{"compound": "Hf3SSe9Zr2", "space_group": "#156", "method": "DD-r2SCANH", "computed smallest direct gap [eV]": 1.891}
{"compound": "F4La2Se2Sr", "space_group": "#139", "method": "HSE06", "computed smallest direct gap [eV]": 2.219}
{"compound": "ZrO2", "space_group": "P42/nmc", "system": "-2% biaxial strain in the (100) plane", "experiment": "ZrO2 (tetragonal, P42/nmc): smallest direct gap = 5.87 eV (film, nanostructure, 5 nm layers in Al2O3 nanolaminate, Al2O3 absorption subtracted, optical transmission and reflection)", "method": "mBJ", "computed smallest direct gap [eV]": 5.026}
{"compound": "α-B", "space_group": "R-3m", "system": "+2.4% biaxial strain in the (0001) plane, other dimensions held", "experiment": "B (amorphous): smallest direct gap = 2.08 eV (298 K, onset of direct absorption, tentative assignment, 0.37 um film, optical absorption)", "method": "OFR2", "computed smallest direct gap [eV]": 2.288}
{"compound": "SnGeSeTe", "space_group": "R3m", "system": "+3% biaxial strain in the (0001) plane", "method": "HISS", "computed smallest direct gap [eV]": 0.818}
{"compound": "OS5Zn6", "space_group": "#6", "method": "SOGGA", "computed smallest direct gap [eV]": 0.917}
{"compound": "Ge2Hg2P3Sb", "space_group": "#5", "method": "HSE06", "computed smallest direct gap [eV]": 0.275}
{"compound": "Ag3KSe4Zr", "space_group": "#215", "method": "evGW@r2SCAN", "computed smallest direct gap [eV]": 3.107}
{"compound": "AgBSe2", "space_group": "#122", "method": "HISS", "computed smallest direct gap [eV]": 2.965}
{"compound": "GeLi2S2Se2Sr", "space_group": "#42", "method": "DSH", "computed smallest direct gap [eV]": 3.589}
{"compound": "At2Br", "space_group": "#5", "method": "HISS", "computed smallest direct gap [eV]": 1.810}
{"compound": "Al3N4Y", "space_group": "#25", "method": "TASK", "computed smallest direct gap [eV]": 3.674}
{"compound": "A-type La2O3", "system": "+1.5% uniaxial strain along [1-100], other dimensions held", "experiment": "La2O3 (C-form, Ia-3): optical gap = 5.6 eV (film, onset of strong absorption, UV absorption edge)", "method": "WC", "computed smallest direct gap [eV]": 3.901}
{"compound": "MgSSe4Zn4", "space_group": "#119", "system": "on the lattice of CdZn4SSe4", "method": "PBEsol", "computed smallest direct gap [eV]": 1.502}
{"compound": "Mg2PN3", "space_group": "Cmc21", "system": "+2% biaxial strain in the (100) plane, other dimensions held", "method": "HSE06", "computed smallest direct gap [eV]": 5.646}
{"compound": "NaORb", "space_group": "#166", "method": "HSE06", "computed smallest direct gap [eV]": 1.601}
{"compound": "coesite (SiO2)", "space_group": "C2/c", "system": "+1% biaxial strain in the (010) plane", "experiment": "unstrained SiO2 (P42/mnm): optical gap = 8.75 eV (single crystal, 290 K, optical absorption threshold)", "method": "B3LYP", "computed smallest direct gap [eV]": 8.117}
{"compound": "Ba2O4Pd", "space_group": "#65", "method": "CAM-B3LYP", "computed smallest direct gap [eV]": 4.999}
{"compound": "PbFCl-type FLaS", "experiment": "band gap = 2.71 eV (powder, diffuse reflectance)", "method": "HSE06", "computed smallest direct gap [eV]": 2.419}
{"compound": "B3KS5", "space_group": "#1", "system": "+2.4% uniaxial strain along [010]", "method": "GW (G0W0 from HSE06)", "computed smallest direct gap [eV]": 4.766}
{"compound": "HfPbPt", "space_group": "#216", "system": "on the lattice of HfNiPb", "method": "r2SCAN", "computed smallest direct gap [eV]": 2.251}
{"compound": "GeSi5", "space_group": "#44", "method": "LDA+SOC", "computed smallest direct gap [eV]": 0.924}
{"compound": "double perovskite AlNbO6Sr2", "system": "+1% biaxial strain in the (001) plane", "method": "PBEsol", "computed smallest direct gap [eV]": 2.956}
{"compound": "Si5Sn", "space_group": "#44", "method": "PBEsol", "computed smallest direct gap [eV]": 0.472}
{"compound": "O1-NiO2", "system": "-1.6% uniaxial strain along [1-100]", "method": "M06-SX", "computed smallest direct gap [eV]": 3.368}
{"compound": "Ba2Mg2P4Sr", "space_group": "#12", "method": "r2SCAN", "computed smallest direct gap [eV]": 0.523}
{"compound": "AlGa3N4", "space_group": "#166", "experiment": "AlGa3N4 (alloy, P63mc): band gap = 3.95 eV (film, 106 nm, 300 K, spectroscopic ellipsometry)", "method": "HSE03", "computed smallest direct gap [eV]": 2.750}
{"compound": "Al3As5BGa", "space_group": "#160", "system": "-1.5% biaxial strain in the (0001) plane", "method": "HSE06", "computed smallest direct gap [eV]": 1.083, "strain energy [meV atom⁻¹]": 5.323, "average in-plane stress (tensile positive) [GPa]": -2.749}
{"compound": "SSeSn4Te2", "space_group": "#160", "system": "+3.6% biaxial strain in the (11-20) plane", "method": "revPBE0", "remark": "doubtful: the cells may differ in a second way, such as a distortion that only some of them made, so their differences needn't come from the stated change", "computed smallest direct gap [eV]": 1.254, "strain energy [meV atom⁻¹]": 11.48}
{"compound": "AlIn6P7", "space_group": "#119", "method": "revM11", "remark": "doubtful: the k-mesh, or the interpolation on it, may be too coarse", "computed smallest direct gap [eV]": 8.387}
{"compound": "Ga2AlPAs2", "space_group": "P3m1", "system": "+1.5% biaxial strain in the (0001) plane", "method": "RS-DDH", "computed smallest direct gap [eV]": 1.528}
{"compound": "antifluorite CMg2", "system": "+1.5% biaxial strain in the (110) plane", "method": "r2SCAN", "computed smallest direct gap [eV]": 1.731}